First-principles data

GePb4C (Cm)
functional: PET-MAD-S 1.6 (machine-learned potential)
atomic volume: 29 Å3/atom

cubic calcium hexaboride (CaB6) (Pm-3m), +2.4% equibiaxial strain in (110)
functional: PBE+D4
remark: doubtful: it includes the strain energy of another functional's geometry
energy difference ΔE with respect to the unstrained lattice: 15.07 meV per atom

monoclinic B2 Nb2 O7 S1 (Cm), -3% biaxial strain parallel to (010), zero out-of-plane strain
functional: PBEsol
computed minimum direct energy gap: 1.218 eV

Fe7CoNi6 (P4/mmm)
functional: PBEsol
density of states within about 0.4 eV of the Fermi energy: 0.961 states/eV per atom
spin polarization near E_F: -18.52 %
max. atomic spin moment m_s: 2.502 μ_B

hcp rhenium
functional: PET-OMat-S (machine-learned potential)
atomic volume: 15 Å3/atom
measured: volume 14.71 Å³/atom (diffraction)

monoclinic Ge2 O8 Si1 Sn1 (P2/m)
functional: PBEsol
atomic volume: 10 Å3/atom

layered LiCoO2 (R-3m), +1% biaxial strain in the (0001) plane
functional: PBEsol+U
computed band gap: 2.4 eV

orthorhombic Ge1 Hf1 O8 Ti2 (Pmm2)
functional: B3LYP+D3(BJ)
computed band gap: 4.4 eV

cubic Al1 Sb1 V6 (Pm-3), fixed V6AlAs cell
functional: PBEsol
density of states within about 0.2 eV of the Fermi energy: 1.455 states/eV per atom
max. atomic spin moment m_s: 0.001 μ_B

orthorhombic In2 N6 Sc1 Y3 (Pmmm)
functional: PBEsol
formation enthalpy: -1.2 eV/atom

monoclinic Co2 Cu2 Ni3 (Cm), +1.6% strain applied along the [001] axis
functional: PBEsol
maximum first-shell bond length around copper: 2.575 Å
avg. transverse strain ε_T: -0.543 %

Co3Pt2Ni3 (P-4m2), -1% biaxial strain in the (001) plane
functional: PBEsol
density of states within about 0.2 eV of the Fermi energy: 1.264 states/eV per atom
spin polarization near E_F: -62.75 %
max. atomic spin moment m_s: 1.749 μ_B
energy difference ΔE with respect to the unstrained lattice: 2.410 meV per atom
average in-plane normal stress (+ tensile, − compressive): -3.080 GPa

MnP-type FeAs (Pnma), -3% biaxial strain in the (001) plane
functional: PET-OMat-S (machine-learned potential)
energy difference ΔE with respect to the unstrained lattice: 24.43 meV per atom
average in-plane normal stress (+ tensile, − compressive): -10.03 GPa

orthorhombic Cd3 Se2 Te2 Zn1 (Cmm2), +0.75% strain applied along the [010] axis
functional: revPBE+D3
hole effective mass m_h* harmonically averaged over directions: 0.193 m₀

tetragonal Al1 Co1 Ir1 Ti1 (P4mm)
functional: PBE
c-axis unscreened plasma energy: 3.453 eV
direction-averaged ρλ: 18.34 10⁻¹⁶ Ω m²
resistivity–mean free path product in the basal plane: 20.94 10⁻¹⁶ Ω m²
c-axis resistivity scaling figure of merit (ρ_0λ): 14.68 10⁻¹⁶ Ω m²

Se6 V1 Zr2, free-standing 2D crystal
functional: PBE
vacuum work function: 5.5 eV

monoclinic Cl6 Cs1 Ge2 Rb1 (Pm), +1.6% strain applied along the [100] axis
functional: PBEsol
computed minimum direct energy gap: 3.624 eV

tetragonal Al1 B1 N2 (P-4m2), +2% equibiaxial strain in (100)
functional: PBE
atomic volume: 8 Å3/atom

orthorhombic Hf2 O8 V1 Zr1 (Cmmm), -3.6% equibiaxial strain in (001)
functional: r2SCAN
maximum first-shell bond length around zirconium: 2.113 Å
ε_zz (z normal to the (001) plane): 2.912 %

monoclinic S5 Se3 Zr4 (Cm)
functional: LDA
remark: doubtful: the gap is so narrow that the bands may be inverted
effective mass of electrons: 0.48 m₀

orthorhombic K2 Nb1 O6 Ta1 (Amm2), +1.5% biaxial strain parallel to (001), zero out-of-plane strain
functional: PBEsol
energy difference ΔE with respect to the unstrained lattice: 8.023 meV per atom
average in-plane normal stress (+ tensile, − compressive): 6.850 GPa

rhombohedral Se7 Te1 Zn8 (R3m), +1.5% uniaxial deformation along [0001], cell otherwise fixed
functional: PBEsol
computed band gap: 0.3 eV

monoclinic Ge1 O8 Si3 (C2), +2.4% uniaxial deformation along [010], cell otherwise fixed
functional: PBEsol
computed band gap: 4.7 eV

rhombohedral PZT 50/50 (Pb2ZrTiO6) (R3m)
functional: PW91
formation enthalpy: -2.5 eV/atom

boron nitride (BN), free-standing 2D crystal, +1% equibiaxial in-plane strain
functional: PBE
lowest zone-center optical phonon frequency (negative if imaginary): 805.1 1/cm

Pb2Hg2S3Se (P3m1)
functional: PBEsol
remark: doubtful: the gap is so narrow that the bands may be inverted
hole effective mass m_h* harmonically averaged over directions: 0.186 m₀

tetragonal Bi1 O2 Te1 Y1 (I4mm)
functional: LDA
lowest zone-center optical phonon frequency (negative if imaginary): 68.07 1/cm

Rh5Ga2As (Pbam), +0.5% biaxial strain in the (100) plane
functional: MACE-MPA-0 (machine-learned potential)
energy difference ΔE with respect to the unstrained lattice: 0.575 meV per atom
average in-plane normal stress (+ tensile, − compressive): 1.268 GPa

trigonal C2 Si1 Sn1 (P3m1), -2% strain applied along the [0001] axis
functional: r2SCAN
hole effective mass m_h* harmonically averaged over directions: 0.489 m₀

orthorhombic C3 Hf2 Ti1 (Immm), fixed Hf2ZrC3 cell
functional: PBEsol
mean NN distance: 2.295 Å
average nearest-neighbor distance at the 6-coordinate Ti site: 2.292 Å

InGa3Se3S (P3m1), +2.4% biaxial strain in the (0001) plane, other dimensions held
functional: PBE+D3(BJ)
hole effective mass m_h* harmonically averaged over directions: 0.163 m₀
energy difference ΔE with respect to the unstrained lattice: 9.373 meV per atom
average in-plane normal stress (+ tensile, − compressive): 2.373 GPa

hexagonal boron phosphide (BP) (P63/mmc)
functional: LDA
isotropic shear modulus μ (Hill approximation): 48.38 GPa
VRH-averaged elastic modulus E: 119.2 GPa
elastic constant C11: 421.9 GPa
elastic constant C12: 127.7 GPa
elastic constant C13: 0.28 GPa
elastic constant C33: 25.26 GPa
measured: BP (F-43m): shear modulus 136 GPa, Young's modulus 324 GPa